First-principles data

When B3N2P [I-4m2] is calculated with GFN1-xTB (tight binding), the elastic stiffness coefficient c$_{33}$ is 535.3 GPa, the elastic stiffness coefficient c$_{44}$ is 264.2 GPa, the Poisson's ratio (Voigt–Reuss–Hill average) is 0.173, the Vickers hardness (empirical model) is 34.92 GPa, the polycrystalline longitudinal sound velocity is 13.43 km s⁻¹ and the transverse elastic wave velocity in the polycrystal is 8.442 km s⁻¹.
When SrHgO$_2$ [R-3m] (biaxial ε$_∥$ = +0.75%, (0001) plane) is calculated with DFT (PBEsol), the elastic stiffness coefficient c$_{33}$ is 185.7 GPa, the elastic stiffness coefficient c$_{44}$ is 5.85 GPa, the strain-induced change in total energy is 0.522 meV per atom, the average in-plane stress (tensile positive) is 0.632 GPa and the Poisson's ratio (Voigt–Reuss–Hill average) is 0.380.
When AgI (B3, F-43m) at ambient pressure is measured, the longitudinal speed of sound is 2.28 km/s (polycrystal) and the transverse speed of sound is 0.86 km/s (polycrystal). When AgI (β, P63mc) at ambient pressure is measured, the C33 is 35.4 GPa (single crystal, 298 K, constant electric field), the C44 is 3.73 GPa (single crystal, 298 K, constant electric field), the Poisson's ratio is 0.4 and the Debye temperature is 116 K (single crystal). We ran DFT (PBEsol) on beta-AgI [P63mc] (at 1 GPa) and found that its elastic stiffness coefficient c$_{33}$ is 52.61 GPa, its elastic stiffness coefficient c$_{44}$ is 4.69 GPa, its Poisson's ratio (Voigt–Reuss–Hill average) is 0.434, its polycrystalline longitudinal sound velocity is 2.793 km s⁻¹, its transverse elastic wave velocity in the polycrystal is 0.952 km s⁻¹ and its elastic Debye temperature θ$_D$ is 100.9 K.
As measured, MgTiO3 (R-3) has a longitudinal speed of sound of 8.38 km/s (ilmenite structure, polycrystal), a transverse speed of sound of 4.49 km/s (ilmenite structure, polycrystal) and a Debye temperature of 687 K (from elastic constants, from the density and sound velocities measured by Liebermann). When geikielite (MgTiO3) [R-3] is calculated with DFT (PBEsol), the elastic stiffness coefficient c$_{33}$ is 270.6 GPa, the elastic stiffness coefficient c$_{44}$ is 82.36 GPa, the Poisson's ratio (Voigt–Reuss–Hill average) is 0.281, the polycrystalline longitudinal sound velocity is 8.686 km s⁻¹, the transverse elastic wave velocity in the polycrystal is 4.795 km s⁻¹ and the elastic Debye temperature θ$_D$ is 733.5 K.
When RbBiS2 [R-3m] is calculated with DFT (PBEsol), the elastic stiffness coefficient c$_{33}$ is 69.28 GPa, the elastic stiffness coefficient c$_{44}$ is 26.84 GPa, the Poisson's ratio (Voigt–Reuss–Hill average) is 0.261, the polycrystalline longitudinal sound velocity is 3.715 km s⁻¹, the transverse elastic wave velocity in the polycrystal is 2.112 km s⁻¹ and the elastic Debye temperature θ$_D$ is 230.1 K.
When Cd3SnSe4 [P4/mmm] is calculated with DFT (PBEsol), the elastic stiffness coefficient c$_{33}$ is 129.9 GPa, the elastic stiffness coefficient c$_{44}$ is 23.94 GPa, the Poisson's ratio (Voigt–Reuss–Hill average) is 0.310, the polycrystalline longitudinal sound velocity is 3.911 km s⁻¹, the transverse elastic wave velocity in the polycrystal is 2.052 km s⁻¹ and the elastic Debye temperature θ$_D$ is 239.3 K.
When TiMo$_2$CN$_2$ [P-6m2] is calculated with DFT (PBEsol), the elastic stiffness coefficient c$_{33}$ is 834.6 GPa, the elastic stiffness coefficient c$_{44}$ is 232.6 GPa, the unscreened plasma energy averaged over polarisation directions is 2.830 eV, the ab-plane unscreened plasma frequency is 3.312 eV, the intraband plasma energy for polarisation parallel to the c axis is 1.448 eV and the direction-averaged ρλ is 18.37 10⁻¹⁶ Ω m².
When InBP$_2$ [R3m] is calculated with DFT (PBE), the elastic stiffness coefficient c$_{33}$ is 228.3 GPa, the elastic stiffness coefficient c$_{44}$ is 44.45 GPa, the Poisson's ratio (Voigt–Reuss–Hill average) is 0.273, the Vickers hardness (empirical model) is 6.413 GPa, the polycrystalline longitudinal sound velocity is 5.708 km s⁻¹ and the transverse elastic wave velocity in the polycrystal is 3.192 km s⁻¹.